Calculated properties

Ag2In2GeSe6 (space group Cc), Al substituting for Ge, 1 in 4 by r2SCAN -> calculated widest gap near the Fermi level 0.810 eV, calculated gap between filled and empty levels 0.000 eV [experiment: undoped Ag2In2GeSe6 (Cc): band gap 1.62 eV (100 K, optical absorption edge)]
wurtzite InP (space group P63mc), Re substituting for In, 1 in 18 by M05-2X (remark: doubtful: the step to a band edge, which was taken from another method's bands, may not hold here) -> calculated widest gap near the Fermi level 3.535 eV, calculated gap between filled and empty levels 3.535 eV [experiment: InP (P63mc): band gap 1.42 eV (nanostructure, 300 K, photoluminescence)]
chalcostibite CuSbS2 (space group Pnma) by HSE06 -> calculated widest gap near the Fermi level 1.601 eV, calculated gap between filled and empty levels 1.601 eV [experiment: optical gap 1.4 eV (taken as an indirect edge, at an unstated temperature, by diffuse reflectance, on a powder)]
langasite-type Ba3Ga3Si2NbO14 by HISS -> calculated widest gap near the Fermi level 6.083 eV, calculated gap between filled and empty levels 6.083 eV
LiBaBi (space group P4/nmm), neutral barium vacancy (V_Ba), supercell of 24 atoms by r2SCAN -> calculated widest gap near the Fermi level 0.759 eV, calculated gap between filled and empty levels 0.000 eV
tetragonal AgGaS2, substitutional tungsten impurity at the gallium site (W_Ga), 1 in every 10 substituted by HSE06 -> calculated widest gap near the Fermi level 1.178 eV, calculated gap between filled and empty levels 0.710 eV, net spin moment of the cell 1 μB, largest spin moment on one atom 0.574 μB [experiment: undoped AgGaS2 (I-42d): band gap 2.6 eV]
WMo3S6Te2 (space group Pm) by revM06 -> calculated widest gap near the Fermi level 2.744 eV, calculated gap between filled and empty levels 2.744 eV
Mg2Cd2ZnTe5 (space group I-4m2), substitutional indium impurity at the cadmium site (In_Cd), 25% In doping by SOGGA11-X (remark: doubtful: a missing or small moment may come from starting with too little spin, or none) -> calculated widest gap near the Fermi level 2.025 eV, net spin moment of the cell 0.000 μB, largest spin moment on one atom 0.000 μB